DFT (r2SCAN) gives Mn5PtNi4 (P4/mmm, tetragonal) an electronic DOS in a window of about ±0.2 eV centered on the Fermi energy of 0.335 states/eV per atom, a spin polarisation in the vicinity of the Fermi level of -12.33 % and a maximum site-projected spin moment of 3.903 μB. DFT (PBEsol) predicts that NiCuAl3 (P3m1) has an electronic DOS in a window of about ±0.2 eV centered on the Fermi energy of 0.203 states/eV per atom. DFT (PBEsol) gives Ge2Zn3As2O2 (I4/mmm, tetragonal) an electronic DOS in a window of about ±0.2 eV centered on the Fermi energy of 0.073 states/eV per atom. r²SCAN+D3(BJ) predicts that hcp Cd has an electronic DOS in a window of about ±0.2 eV centered on the Fermi energy of 0.194 states/eV per atom, a G_VRH of 23.73 GPa, a polycrystalline Young's modulus (Hill) of 62.18 GPa, a C11 of 138.5 GPa, a C12 of 55.68 GPa and a C13 of 39.45 GPa. Experimentally, it has a shear modulus of 24.8 GPa (single crystal, maximum over crystal directions), a Young's modulus of 62.27 GPa (298 K), a C11 of 121 GPa (hcp, single crystal), a C12 of 39.72 GPa (single crystal, 300 K) and a C13 of 40.6 GPa (single crystal, 298 K). PW91 predicts that L12 Pd3Fe has an electronic DOS in a window of about ±0.2 eV centered on the Fermi energy of 0.868 states/eV per atom, a Fermi-surface average of v_F of 3.053 10⁵ m/s, a spin polarisation in the vicinity of the Fermi level of -46.92 % and a maximum site-projected spin moment of 3.184 μB. Measurements on it find an ordered moment of 2.73 μB (ordered AuCu3 type, for Fe). DFT (PBE) gives GaBAsSb (Pmm2, orthorhombic) (uniaxially strained by +3% along [100], zero transverse strain) (remark: doubtful) an electronic DOS in a window of about ±0.2 eV centered on the Fermi energy of 0.054 states/eV per atom. revTPSS predicts that Sn4Ge3Pb3 (Imm2, orthorhombic) has an electronic DOS in a window of about ±0.2 eV centered on the Fermi energy of 0.199 states/eV per atom. DFT (PBE) gives D022 VNi3 (I4/mmm, tetragonal) an electronic DOS in a window of about ±0.2 eV centered on the Fermi energy of 0.664 states/eV per atom and a Fermi-surface average of v_F of 2.732 10⁵ m/s. DFT (PBEsol) gives In2AsBi (P-4m2, tetragonal) (cell parameters taken from In2AsSb) an electronic DOS in a window of about ±0.2 eV centered on the Fermi energy of 0.395 states/eV per atom and a Fermi-surface average of v_F of 10.06 10⁵ m/s. optB88-vdW predicts that Pd (Fm-3m) has an electronic DOS in a window of about ±0.2 eV centered on the Fermi energy of 2.228 states/eV per atom and a Fermi-surface average of v_F of 2.701 10⁵ m/s. DFT (PBE) gives Nb3In (Pm-3n, cubic) an electronic DOS in a window of about ±0.2 eV centered on the Fermi energy of 1.550 states/eV per atom. DFT (PBE) predicts that C3GeSi6 (R3m, rhombohedral) has an electronic DOS in a window of about ±0.2 eV centered on the Fermi energy of 0.156 states/eV per atom.